{"compound": "SrZnCl4", "space_group": "I41/a", "system": "(001) face, 7.1 Å thick layer", "method": "HSE06 hybrid DFT", "surface formation energy [J m⁻²]": 0.17}
{"compound": "Mg2ZnTe3", "space_group": "Cc", "system": "(010) face, 6.7 Å thick layer", "method": "DFT-LDA", "E_vac − E_CBM [eV]": 3.79}
{"compound": "TaIr", "space_group": "Pmma", "system": "Nb substituting for Ta (site 2 of 2), 8.33% Nb", "method": "r2SCAN meta-GGA", "lattice parameter a [Å]": 13.77, "b-axis lattice constant [Å]": 2.862, "c-axis length [Å]": 4.828, "⟨dNN⟩ (dopant site, 12-fold coordination) [Å]": 2.822, "relative variation of the volume per atom [%]": 0.005}
{"compound": "NbW2Mo8", "space_group": "C2/m", "system": "(100) surface, 5.6 Å film", "method": "DFT (PBEsol)", "calculated bandgap [eV]": 0.00}
{"compound": "La2Rh4ZnGe3", "space_group": "C222", "system": "Si replacing Ge (SiGe) (4-fold site), sublattice concentration 1/9", "method": "DFT (PBEsol)", "density of electronic states g(E) within roughly 0.4 eV on either side of the Fermi level [states/eV per atom]": 0.604}
{"compound": "Sc2CoAl4Ge2", "space_group": "I4/mmm", "method": "DFT (PBEsol)", "average volume per atom [Å3/atom]": 16.6}
{"compound": "Y3AuAl3Ge2", "space_group": "P-62m", "system": "(10-10) surface, 18.1 Å film", "method": "DFT (PBEsol)", "workfunction [eV]": 2.96}
{"compound": "Ta2Si", "space_group": "I4/mcm", "system": "Be replacing Si (BeSi), Be doping level: 6.25%", "method": "MVS", "density of electronic states g(E) within roughly 0.4 eV on either side of the Fermi level [states/eV per atom]": 0.481}
{"compound": "Zr5TaAsN5", "space_group": "P1", "system": "middle pair", "method": "DFT (PBEsol)", "density of electronic states g(E) within roughly 0.4 eV on either side of the Fermi level [states/eV per atom]": 0.337}
{"compound": "In4P2AsSb", "space_group": "Pmm2", "method": "r2SCAN meta-GGA", "lattice parameter a [Å]": 4.325, "b-axis lattice constant [Å]": 17.37, "c-axis length [Å]": 6.092}
{"compound": "BiSe2", "space_group": "C2/m", "system": "sheet, 3 monolayers", "method": "HSE06+D3", "IP [eV]": 5.23}
{"compound": "Al3AsSb2", "space_group": "I-4m2", "system": "neutral As vacancy (VAs), 54-atom supercell, referenced to the pure elements", "method": "MACE-MPA-0 (machine-learned potential)", "formation enthalpy [eV]": 3.27}
{"compound": "Al3GaNPAs2", "space_group": "Cm", "method": "DFT (PBEsol)", "G_VRH [GPa]": 50.38, "Young's modulus E in the Hill approximation [GPa]": 128.3, "excess enthalpy over a mechanical mixture of I-42m Ga4NPAs2 and I-42m Al4NPAs2 [meV per atom]": -0.751, "νH": 0.274, "estimated Vickers hardness (empirical correlation) [GPa]": 7.607, "longitudinal sound velocity vl (polycrystalline) [km/s]": 6.451}
{"compound": "Rb4InGa5", "space_group": "Imm2", "method": "r2SCAN meta-GGA", "formation energy per atom [eV atom⁻¹]": -0.21}
{"compound": "Fe5B2Si", "space_group": "I4/mcm", "system": "Co replacing Fe (CoFe) (3-fold site), sublattice concentration 1/20", "method": "r2SCAN meta-GGA", "lattice parameter a [Å]": 5.537, "c-axis length [Å]": 10.26, "⟨dNN⟩ (dopant site, 3-fold coordination) [Å]": 2.135, "relative variation of the volume per atom [%]": -0.226}
{"compound": "ZrPtIn5", "space_group": "P4/mmm", "system": "Pb replacing In (PbIn) (11-fold site), sublattice concentration 1/20", "method": "HSE06 hybrid DFT", "density of electronic states g(E) within roughly 0.4 eV on either side of the Fermi level [states/eV per atom]": 0.378}
{"compound": "Ta2O5", "space_group": "Cmmm", "system": "Pd replacing Ta (PdTa), Pd doping level: 25%", "method": "DD-r²SCANH", "total spin magnetic moment of the cell [μB]": 1, "largest atomic spin magnetic moment [μB]": 0.333}
{"compound": "cubic perovskite BaNbO3", "space_group": "Pm-3m", "method": "DFT (PBEsol)", "average volume per atom [Å3/atom]": 13.5, "measured": "volume 13.18 Å³/atom (diffraction)"}
{"compound": "MgTiF6", "space_group": "R-3", "system": "Au replacing Mg (AuMg), sublattice concentration 1/4", "method": "r2SCAN meta-GGA", "lattice parameter a [Å]": 5.206, "c-axis length [Å]": 13.66, "⟨dNN⟩ (dopant site, 6-fold coordination) [Å]": 2.199}
{"compound": "Ca2Rh", "space_group": "Fm-3m", "system": "(111) face, 3.9 Å thick layer", "method": "r2SCAN meta-GGA", "mean NN distance [Å]": 3.012, "vertical distance between the film's topmost and bottommost nuclei [Å]": 2.180, "shortest interatomic distance [Å]": 3.012}
{"compound": "PbCd3S3Se", "space_group": "Cm", "system": "neutral Pb vacancy (VPb) (next to 2 S and 2 Se), supercell of 32 atoms", "method": "r2SCAN meta-GGA", "remark": "doubtful", "calculated largest eigenvalue gap in the neighborhood of the Fermi level [eV]": 0.669}
{"compound": "Ba3LaTi4O12", "space_group": "P4/mmm", "system": "Hf replacing Ba (HfBa) (site 2 of 3), sublattice concentration 1/6", "method": "HSE06 hybrid DFT", "density of electronic states g(E) within roughly 0.4 eV on either side of the Fermi level [states/eV per atom]": 0.271}
{"compound": "Zr5In", "space_group": "P-62m", "system": "Pb replacing In (PbIn), sublattice concentration 1/6", "method": "HSE06 hybrid DFT", "density of electronic states g(E) within roughly 0.4 eV on either side of the Fermi level [states/eV per atom]": 0.663}
{"compound": "Co2Ni3", "space_group": "I4/mmm", "method": "HSEsol", "largest atomic spin magnetic moment [μB]": 2.123}
{"compound": "YPt2Cu2", "space_group": "I4/mmm", "system": "(100) face, 5.6 Å thick layer", "method": "r2SCAN meta-GGA", "workfunction [eV]": 3.82}
{"compound": "Hf4RuZn3", "space_group": "P4/mmm", "method": "r2SCAN meta-GGA", "density of electronic states g(E) within roughly 0.2 eV on either side of the Fermi level [states/eV per atom]": 0.319}
{"compound": "CuAlF6", "space_group": "R-3", "system": "(11-20) face, 4.8 Å thick layer", "method": "SevenNet-l3i5 (machine-learned potential)", "surface formation energy [J m⁻²]": 0.43}
{"compound": "wolframite-type ScTaO4", "system": "Cd replacing Sc (CdSc), sublattice concentration 1/4", "method": "HSE06 hybrid DFT", "remark": "doubtful: the run may have ended in a false, metastable or unconverged electronic or spin state", "calculated largest eigenvalue gap in the neighborhood of the Fermi level [eV]": 4.699, "calculated E_gap (HOMO-LUMO) [eV]": 0.000}
{"compound": "MgZrRh", "space_group": "Pnma", "system": "(001) face, 16.3 Å thick layer", "method": "DFT (PBEsol)", "density of electronic states g(E) within roughly 0.2 eV on either side of the Fermi level [states/eV per atom]": 0.696}
{"compound": "ordered HfS1.6Se0.4", "system": "sheet", "method": "TASK", "E_vac − E_CBM [eV]": 4.60}
{"compound": "RbNaPb2As2", "space_group": "P3m1", "system": "(11-20) face, 6.4 Å thick layer", "method": "MS1", "IP [eV]": 3.46}
{"compound": "Cr2MnPd9", "space_group": "P4/mmm", "system": "Zn replacing Pd (ZnPd) (site 3 of 4), sublattice concentration 1/36", "method": "MACE-MPA-0 (machine-learned potential)", "ΔE_sub [eV]": -0.78}